crystal & space group & case & experiment & method & remark & result \\
\hline
GaYN2 & #8 & - & - & GW (G0W0@PBE) & - & calculated minimum direct band gap 2.695 eV \\
NaCaLaCl6 & P312 & - & - & PBE & - & directionally averaged hole effective mass (harmonic mean) 1.701 mₑ; Hill-averaged shear modulus GH 10.66 GPa; Hill-averaged Young's modulus 27.91 GPa; stiffness matrix element C11 37.13 GPa; stiffness matrix element C12 18.78 GPa \\
Cd4SeS3 & P-43m & - & - & r2SCAN+rVV10 & - & mean atomic volume 25.9 Å3/atom \\
SnSSe & #7 & - & - & MS2 & doubtful: it includes the strain energy of another functional's geometry & E − E(I212121 ordering) 0.945 meV/atom \\
Ga2AsP & Cm & -1% uniaxial strain along [001] & unstrained Ga2AsP (alloy, F-43m): band gap = 2.0 eV (300 K) & HSE06@PBE & - & calculated band gap 1.66 eV \\
As4O3S3 & #5 & - & - & HSE06@PBE & - & calculated minimum direct band gap 3.252 eV \\
Lu2ScTiO6 & #87 & - & - & r2SCAN & - & density of states at the Fermi level 0.443 states/eV per atom; spin polarization near the Fermi level 87.49 %; maximum local spin moment 0.500 Bohr magnetons \\
Hg2SSe & P3m1 & -1.2% biaxial strain in the (0001) plane & - & PBEsol & without LO-TO splitting & highest Γ-point phonon frequency 250 1/cm \\
CuAu-ordered GaAlN2 & P-4m2 & -1.5% biaxial strain in the (110) plane & - & PBEsol & - & energy difference ΔE with respect to the unstrained lattice 4.292 meV/atom; average of the two in-plane principal stresses (tension taken as positive) -4.240 GPa \\
MgCd5S3Se3 & #156 & - & - & PET-OMAD-S (machine-learned potential) & - & bulk modulus K 54 GPa \\
ZrNb3Si4 & Pm & - & - & PBEsol & - & E_form -0.72 eV per atom \\
B5N3As2 & #44 & - & - & PET-OMat-S (machine-learned potential) & - & softest optical mode frequency at q = 0 (negative if unstable) 184.8 1/cm \\
Mo2ReS6 & #8 & (001) plane strained biaxially by -1.5% & - & PBE+D3(BJ) & - & cell parameter a 16.07 angstrom; lattice constant b 3.085 angstrom; lattice constant c 6.304 angstrom; calculated density 6.314 g/cc; average nearest-neighbor distance 2.392 angstrom; smallest first-neighbour distance of molybdenum 2.395 angstrom \\
TaNb2C3 & #38 & - & - & PET-OMat-S (machine-learned potential) & - & softest optical mode frequency at q = 0 (negative if unstable) 72.21 1/cm \\
VHfCN & #160 & - & - & PET-OMAD-S (machine-learned potential) & - & softest optical mode frequency at q = 0 (negative if unstable) 166.8 1/cm \\
half-Heusler YNiBi & F-43m & - & - & PBEsol & without LO-TO splitting & highest Γ-point phonon frequency 185 1/cm \\
FeB2 & #191 & -1.2% axial strain in the [0001] direction & - & PBEsol & - & magnetic moment 0.20 μB per atom \\
LiMo3S6 & #164 & external pressure of 4.5 GPa & - & PBE & - & density of states within about 0.2 eV of the Fermi energy 0.528 states/eV per atom \\
AuIn & P4/mmm & - & - & PBE & - & density of states within about 0.2 eV of the Fermi energy 0.421 states/eV per atom \\
In2AlAs3 & Imm2 & on the lattice of In2AlP3 & - & PBEsol & doubtful & mean clamped-ion dielectric constant 11.51; n∞ (orientational average) 3.393 \\
ZrMoSe2Te2 & #6 & - & - & PBE+D3(BJ) & - & mean atomic volume 23.8 Å3/atom \\
Ta3WC4 & R-3m & - & - & PET-MAD-S 1.6 (machine-learned potential) & without LO-TO splitting & highest Γ-point phonon frequency 647 1/cm \\
ZnSiN2 & #156 & (0001) plane strained biaxially by +1.5% & - & PBEsol & - & softest optical mode frequency at q = 0 (negative if unstable) 163.8 1/cm \\
MgCdZn3Se5 & #160 & - & - & PBEsol & - & electron band mass 0.10 mₑ \\
TaVCN & #157 & -1.5% axial strain in the [11-20] direction & - & PET-OMat-S (machine-learned potential) & - & mean atomic volume 10.0 Å3/atom \\
Nb2Mo2S5Se3 & - & freestanding sheet, both in-plane lattice constants changed by +1% & - & r2SCAN+rVV10 & - & density of states within about 0.2 eV of the Fermi energy 0.491 states/eV per atom \\
HfSn3O8 & #65 & - & - & r2SCAN & - & cell parameter a 6.753 angstrom; lattice constant b 6.773 angstrom; lattice constant c 6.418 angstrom; calculated density 7.496 g/cc; average nearest-neighbor distance 2.064 angstrom \\
TaNbC2 & #123 & - & - & SevenNet-0 (machine-learned potential) & - & mean atomic volume 11.3 Å3/atom \\
Li2Be2SiS & P4mm & - & - & RPBE & - & directionally averaged hole effective mass (harmonic mean) 0.527 mₑ \\
BC2As & #25 & (100) plane strained biaxially by +2% & - & PBEsol & - & longest B bond length in the first coordination shell 1.717 angstrom; relative change in the (100) interplanar spacing -0.520 % \\
InLiO & P4/mmm & - & - & LDA & - & E_form -1.36 eV per atom \\
AlInGa2S6 & R3 & +5.4% shear strain between [0001] and [1-100] & - & GW (G0W0@PBE) & - & calculated minimum direct band gap 1.985 eV \\